First-principles data

Q: What does DFT-PBE give for tetragonal intermetallic AlCu in #123?
A: The mean atomic volume is 13.5 Å^3/atom.
As measured, AlCu (C2/m) has a volume of 14.03 Å³/atom (diffraction).

Task: estimate the MACE-MPA-0 (machine-learned potential) result for trigonal sodium lithium iron oxide (NaLiFe4O6) in #164.
Answer: incompressibility 130 GPa

Q: What does PET-OMat-S (machine-learned potential) give for MgZn4O5 in I-4m2?
A: The mean atomic volume is 12.4 Å^3/atom.

Q: What does PET-OMat-S (machine-learned potential) give for trigonal intermetallic PdFe in #164 (remark: without LO-TO splitting)?
A: The highest Γ-point phonon frequency is 245 cm⁻¹.

Q: What does SevenNet-l3i5 (machine-learned potential) give for rhombohedral potassium zinc phosphide (K4ZnP2) in #166 (+1% (0001) biaxial strain)?
A: The E_strain is 0.877 meV/atom and the mean in-plane normal stress in the tension-positive convention is 0.394 GPa.

Q: What does MACE-MPA-0 (machine-learned potential) give for tetragonal VNbCSi in #123?
A: The mean atomic volume is 12.6 Å^3/atom.

Q: What does r²SCAN+rVV10 give for tetragonal zirconium lead sulfide (ZrPbS) in #129?
A: The D(E_F) is 0.304 states/eV per atom.

Q: What does GW (G₀W₀@LDA) give for trigonal scandium gallium nitride (Sc2GaN3) in #164?
A: The calculated bandgap is 1.89 eV.

Q: What does LDA+U give for TiSiO4 in F-43m (-0.75% biaxial strain in the (001) plane)?
A: The mean atomic volume is 20.5 Å^3/atom.

Task: estimate the PET-OMat-S (machine-learned potential) result for cubic magnesium lanthanum nickel sulfide (MgLaNi2S6) in #225.
Answer: second-order elastic constant C11 121.2 GPa, second-order elastic constant C12 70.15 GPa and second-order elastic constant C44 -3.47 GPa

Task: estimate the DFT-PBE result for ZnS in P3m1 (+2.4% biaxial strain in the (0001) plane, other dimensions held).
Answer: m_h* (harmonic average over directions) 0.391 m_e, E_strain 10.88 meV/atom and mean in-plane normal stress in the tension-positive convention 3.643 GPa
When unstrained ZnS (phase not stated) is measured, the hole mass is 0.58 m_e (300 K, zincblende and wurtzite not distinguished).

Task: estimate the MACE-MPA-0 (machine-learned potential) result for Ga7AlN2P6 in R3m (remark: without LO-TO splitting).
Answer: highest Γ-point phonon frequency 572 cm⁻¹

Task: estimate the DFT (LDA) result for orthorhombic zirconium titanium nitride (ZrTi3N4) in #65.
Answer: N(E) within ~0.2 eV of E_F 0.419 states/eV per atom

Task: estimate the LAK result for monoclinic zirconium tungsten silicide (ZrWSi4) in #3 (remark: doubtful: it includes the strain energy of another functional's geometry).
Answer: formation energy per atom -0.24 eV per atom

Q: What does DFT-PBE give for orthorhombic ruthenium niobium oxide (RuNbO4) in #65?
A: The cell parameter a is 6.698 Å, the b lattice parameter is 6.737 Å, the lattice parameter c is 3.047 Å, the D_calc is 6.231 g/cc, the mean nearest-neighbour distance is 2.014 Å and the shortest O nearest-neighbour distance is 2.007 Å.

Q: What does DFT-PBEsol give for Mg3ZnO4 in Pm-3m (+2.25% shear strain between [001] and [110])?
A: The mean nearest-neighbour distance is 2.114 Å, the shortest Mg nearest-neighbour distance is 2.114 Å and the longest Mg bond length in the first coordination shell is 2.114 Å.

Task: estimate the DFT (r2SCAN) result for tetragonal Zn3S2Te in #119 (-3% (001) biaxial strain).
Answer: lowest zone-centre optic mode frequency (negative when imaginary) 60.40 cm⁻¹

Q: What does PBE+U give for Li3Co3MnO8 in R-3m?
A: The formation energy per atom is -1.79 eV per atom.

Q: What does DFT (LDA) give for trigonal manganese platinum sulfide (MnPtS2) in #164 (remark: not the ground state)?
A: The magnetic moment per atom is 0.00 μ_B/atom.

Q: What does DFT-PBEsol give for monoclinic SnSi2Ge3 in #8 (Cm-ordered, unlike-pair fraction 50%)?
A: The mean atomic volume is 23.6 Å^3/atom.

Q: What does DFT-PBEsol give for orthorhombic hafnium vanadium titanium oxide (HfVTi2O8) in #65?
A: The longest O bond length in the first coordination shell is 2.062 Å.

Task: estimate the PBE+D3(BJ) result for mitrofanovite Pt3Te4 (+0.8% (0001) biaxial strain).
Answer: cell parameter a 4.037 Å, lattice parameter c 34.51 Å, D_calc 11.21 g/cc, mean nearest-neighbour distance 2.657 Å, shortest Te nearest-neighbour distance 2.624 Å and longest Te bond length in the first coordination shell 2.701 Å
As measured, unstrained Pt3Te4 (R-3m) has a = 3.987, c = 35.361 Å (powder X-ray diffraction).

Q: What does MACE-MPA-0+D3(BJ) (machine-learned potential) give for hexagonal WMoS2Te2 in #187 (-1.5% (0001) biaxial strain)?
A: The E_strain is 5.067 meV/atom and the mean in-plane normal stress in the tension-positive convention is -2.686 GPa.

Task: estimate the DFT (r2SCAN) result for tetragonal intermetallic NbCo2Ni in #123.
Answer: magnetic moment per atom 0.22 μ_B/atom